tetragonal K₂La₂Zr₃SnO₁₂ (space group I4mm) / SevenNet-0 (machine-learned potential) / formation energy from the elements: -2.93 eV/atom
Ni2ZnGa (space group P4/mmm) / r²SCAN (remark: doubtful: it includes the strain energy of another functional's geometry) / formation energy from the elements: -0.33 eV/atom
triclinic Si₁₀C₈SnGe (space group P1) / TPSS (remark: doubtful: it includes the strain energy of another functional's geometry) / formation energy from the elements: 0.16 eV/atom
NbW3Se8 (space group Pmm2) / LDA / formation energy from the elements: -0.62 eV/atom
wurtzite cuprous chloride (space group P6₃mc) / r²SCAN (remark: doubtful: it includes the strain energy of another functional's geometry) / formation energy from the elements: -0.55 eV/atom [lab value: CuCl (zincblende, F-43m): formation enthalpy = -134.7 kJ/mol (298 K)]
tetragonal gallium(II) telluride (space group I4/mcm) / r²SCAN / formation energy from the elements: -0.24 eV/atom [lab value: GaTe (C2/m): formation enthalpy = -78 kJ/mol (298 K, calorimetry)]
scheelite-type RbTcO4 (space group I41/a) / GGA-PBEsol / formation energy from the elements: -1.81 eV/atom
monoclinic MgPt₃N₃F₃ (space group Pm) / GGA-PBEsol (remark: doubtful: it includes the strain energy of another functional's geometry) / formation energy from the elements: -0.48 eV/atom
rhombohedral LiCo₃Fe₃Si₂Ge₂ (space group R3m) / GGA-PBE / formation energy from the elements: -0.29 eV/atom
rhombohedral CdZn₄S₄Se (space group R3m) / GGA-PBEsol / formation energy from the elements: -0.73 eV/atom
tetragonal BST50 (space group P4/mmm) / LAK (remark: doubtful: it includes the strain energy of another functional's geometry) / formation energy from the elements: -3.43 eV/atom
WMoTe4 (space group Pm) / vdW-DF-cx (remark: doubtful: it includes the strain energy of another functional's geometry) / formation energy from the elements: -0.10 eV/atom
calcite-type strontium carbonate / LDA / formation energy from the elements: -2.56 eV/atom [lab value: SrCO3 (strontianite, Pnma): formation enthalpy = -1218 kJ/mol (298 K)]
cubic La₃ZnO₄ (space group P4̄3m) / MACE-MPA-0 (machine-learned potential) / formation energy from the elements: -2.64 eV/atom
monoclinic ordered WSe₁.₅Te₀.₅ (space group C2/m), free-standing 2D crystal, 1 layer / PET-MAD-S 1.6+D3(BJ) (machine-learned potential) / formation energy from the elements: -0.39 eV/atom
MoPt2-type VPt₂ / PET-MAD-S 1.6 (machine-learned potential) / formation energy from the elements: -0.59 eV/atom [lab value: formation enthalpy = -111.6 kJ/mol (direct synthesis calorimetry at 1473 K)]